MnSiSb₂ (P3m1), (112̄0) surface plane, 4.0 Å thick by DFT (PBEsol) => magnetization M 1.23 μ_B/atom
FeNiO₂ (P4/mmm) by DFT (PBE) => magnetization M 1.50 μ_B/atom
Ti₂FeCoO₆ (R3) by rSCAN => magnetization M 0.70 μ_B/atom
rock-salt EuO by HSEsol => magnetization M 3.50 μ_B/atom; vs experiment: saturation moment per atom = 3.4 μB (NaCl type, 0 K)
CsCl-type FeAl by PW91 => magnetization M 0.35 μ_B/atom
CoCuAl (F4̄3m), (110) surface plane, 7.8 Å thick by DFT (PBEsol) => magnetization M 0.18 μ_B/atom
V3Mn3Sn2 (P-6m2) by DFT (PBEsol) => magnetization M 0.45 μ_B/atom
Na₂ReI₆ (R3̄), freestanding sheet, number of layers: 1 by PBE0@PBE => magnetization M 0.33 μ_B/atom
Mn₂IrPt (C2/m), (001) surface plane, 4.3 Å thick by revPBE (remark: not the ground state) => magnetization M 1.95 μ_B/atom
FeO (P4₂/mmc), (101) surface plane, 7.4 Å thick by DFT (PBE) (remark: not the ground state) => magnetization M 1.49 μ_B/atom
Ni (Fm3̄m), (111) surface plane, 4.1 Å thick by LDA (VWN) => magnetization M 0.70 μ_B/atom
Mo₂ZrTiO₈ (C222) by DFT (PBEsol) => magnetization M 0.28 μ_B/atom
Al₂MnCu (P4/mmm), (110) surface plane, 5.9 Å thick by DFT-LDA => magnetization M 0.71 μ_B/atom
TiS, thin film exposing the (101̄0) face, ~8 Å thick, outermost S replaced by Te by r2SCAN meta-GGA => magnetization M 0.34 μ_B/atom
TiBiSc2O6 (R3) by r2SCAN meta-GGA => magnetization M 0.10 μ_B/atom
PdNi (Pmmn), (100) surface, 9.4 Å film by DFT (PBE) => magnetization M 0.54 μ_B/atom
Cr2AlAs (P21), (100) surface, 9.3 Å film by DFT (PBEsol) (remark: doubtful) => magnetization M 0.13 μ_B/atom
Mn₂RuGe (Ama2), (100) surface plane, 6.1 Å thick by DFT (PBE) => magnetization M 1.38 μ_B/atom
Mn3InC (Pm-3m) by r2SCAN meta-GGA => magnetization M 1.98 μ_B/atom
FeNi3ZnAl3 (P4mm), (110) surface, 4.1 Å film by DFT (PBE) => magnetization M 0.30 μ_B/atom
ZrVSe₄ (Pc), (010) surface plane, 6.3 Å thick by DFT (PBEsol) => magnetization M 0.17 μ_B/atom
Co2FeAl (P4/mmm) by rVV10 => magnetization M 1.27 μ_B/atom; vs experiment: Co2FeAl (Heusler, Fm-3m): saturation moment per atom = 1.3 μB (polycrystal, 4.2 K, SQUID magnetometry)
Na₂MnCl₄ (Pbam), (010) surface plane, 17.6 Å thick by revPBE => magnetization M 0.71 μ_B/atom
Fe₂PBr (P4mm), freestanding sheet, number of layers: 2 by PBE+D3(BJ) => magnetization M 1.15 μ_B/atom
RuPt₂RhNi₂ (C2) by DFT (PBE) => magnetization M 0.27 μ_B/atom
MnAu4 (I4/m), (110) surface, 13.6 Å film by DFT (PBEsol) => magnetization M 0.85 μ_B/atom
Heusler Co₂MnGa (Fm3̄m), (110) surface plane, 8.0 Å thick by DFT (PBEsol) => magnetization M 1.08 μ_B/atom
L10 CoPt by DFT (PBE) => magnetization M 1.10 μ_B/atom; vs experiment: net moment = 1.2 μB/atom
VNbO4 (Pmn21) by r2SCAN+rVV10 => magnetization M 0.27 μ_B/atom
TiCrN2 (P4/mmm), (110) surface, 6.3 Å film by r2SCAN meta-GGA => magnetization M 0.75 μ_B/atom
ordered FeSe₀.₅Te₀.₅ (P6̄m2) by DFT (PBE) => magnetization M 1.14 μ_B/atom
tetragonal Fe₂B, (101) surface plane, 4.8 Å thick by r2SCAN+rVV10 => magnetization M 1.67 μ_B/atom